Simulation summary

1. HfZrSe2Te2 [P-3m1]: SCAN+rVV10 density of states within about 0.2 eV of the Fermi level 0.220 states/eV per atom
2. ZnAu2Al [P4/mmm, tetragonal]: hybrid DFT (HSE06) bulk modulus 130 GPa
3. ordered In0.5Al0.5P [I-42d, tetragonal], -3% biaxial strain in the (001) plane: hybrid DFT (HSE06) theoretical smallest direct gap 2.473 eV, energy relative to the unstrained cell 15.86 meV/atom, mean in-plane stress, positive in tension -3.813 GPa; vs experiment: In0.5Al0.5P (alloy, F-43m): smallest direct gap = 2.69 eV (film, 5 K)
4. AgCu2Al [Pmm2, orthorhombic]: DFT (r2SCAN) density 7.966 g/cm³, mean distance to the nearest neighbour 2.551 Å, lattice constant a 2.970 Å, lattice constant b 3.075 Å, lattice constant c 5.978 Å, mean distance from the Ag site to its 12 nearest neighbours 2.804 Å